[HSE06] zinc-blende CdS (F-43m): volume = 25.5 Å³/atom; vs measured: volume 24.81 Å³/atom (diffraction)
[r2SCAN] RuV5 (#65), +1.5% isotropic strain within the (100) plane (remark: without LO-TO splitting): highest zone-center phonon frequency = 296 cm-1